Measurements on unstrained LiGaO2 (Pna21) find a volume of 10.75 Å³/atom (diffraction).
Task: estimate the PBEsol result for α-LiGaO2 (+2.4% uniaxial strain along [11-20]).
Answer: volume 9 Å³/atom

Q: What does PET-OMat-S (machine-learned potential) give for TiIn (space group Pm-3m)?
A: The volume is 19 Å³/atom.

Experimentally, MnZn3 (Pm-3m) has a volume of 14.38 Å³/atom (diffraction).
Q: What does PBE give for MnZn3 (space group R-3m) (remark: not the ground state)?
A: The volume is 14 Å³/atom.

Q: What does PBEsol give for NbW2Mo2 intermetallic (space group Fmm2) (+1.5% biaxial strain in the (001) plane)?
A: The volume is 16 Å³/atom.

Q: What does MACE-MPA-0+D3(BJ) (machine-learned potential) give for Hf3Zr2Se10 (hafnium zirconium selenide) (space group P-3m1) (-0.5% biaxial strain in the (0001) plane)?
A: The volume is 24 Å³/atom.

As measured, TiN (Fm-3m) has a volume of 9.49 Å³/atom (diffraction).
Q: What does LAK give for TiN (titanium nitride)?
A: The volume is 10 Å³/atom.

Task: estimate the PBEsol result for Mg3HgS3Se (space group Pm).
Answer: volume 24 Å³/atom

Task: estimate the PBE result for Hf3AlN (hafnium aluminum nitride) (space group Cmcm) (+1.5% biaxial strain in the (001) plane).
Answer: volume 17 Å³/atom

Task: estimate the SevenNet-l3i5 (machine-learned potential) result for Li2TaNbO6 (lithium tantalum niobium oxide) (space group R3) (-1.5% biaxial strain in the (0001) plane).
Answer: volume 11 Å³/atom

Q: What does PBE+D3 give for ε-InSe?
A: The volume is 30 Å³/atom.

As measured, Al (Fm-3m) at ambient pressure has a volume of 16.60 Å³/atom (diffraction).
Q: What does MEAM (force field) give for dhcp Al (at 1.5 GPa)?
A: The volume is 16 Å³/atom.

Q: What does RPBE give for Au4In7Bi intermetallic (space group Amm2) (+2.4% biaxial strain in the (100) plane)?
A: The volume is 27 Å³/atom.

When unstrained SnSe2 (P-3m1) is measured, the volume is 25.74 Å³/atom (diffraction).
Task: estimate the MACE-MPA-0+D3(BJ) (machine-learned potential) result for 4H-SnSe2 (-1.5% biaxial strain in the (0001) plane).
Answer: volume 25 Å³/atom

Task: estimate the PET-OMat-S (machine-learned potential) result for Li4PCl (space group R-3m).
Answer: volume 18 Å³/atom

Task: estimate the PBE+D3(BJ) result for Al4S3Se3 (space group P2/m).
Answer: volume 20 Å³/atom

Experiment gives YNbO4 (C2/c) at ambient pressure a volume of 12.36 Å³/atom (diffraction).
Q: What does PBEsol give for YNbO4 (yttrium niobium oxide) (space group Cmmm) (at 3 GPa)?
A: The volume is 13 Å³/atom.

Task: estimate the rigid-ion Morse (force field) result for SnSiO4 (space group Pc) (remark: doubtful: it relaxed to a cell whose proportions differ from the given one's by over 8%).
Answer: volume 17 Å³/atom

In experiments on Zr2CS (P63/mmc) at ambient pressure, the volume is 15.12 Å³/atom (diffraction).
Task: estimate the MACE-MPA-0 (machine-learned potential) result for Zr2CS MAX phase (at 7.5 GPa).
Answer: volume 15 Å³/atom

Task: estimate the PBEsol result for TlPbI2Br (space group Pmmm).
Answer: volume 41 Å³/atom

Q: What does WC give for PdNi intermetallic (space group R-3m) (-2% biaxial strain in the (0001) plane)?
A: The volume is 12 Å³/atom.

Task: estimate the PBE result for Ga7CCl12 (space group R-3) (at 8 GPa).
Answer: volume 19 Å³/atom

Q: What does PBE give for Cu3CoNi2P3 (space group Amm2) (-1% biaxial strain in the (010) plane)?
A: The volume is 12 Å³/atom.

Q: What does PBEsol give for SiGe (space group P63/mmc) (+1.2% uniaxial strain along [11-20])?
A: The volume is 22 Å³/atom.

Q: What does r²SCAN give for Pb2ZrTiO6 (lead zirconium titanium oxide) (space group P4/mmm)?
A: The volume is 13 Å³/atom.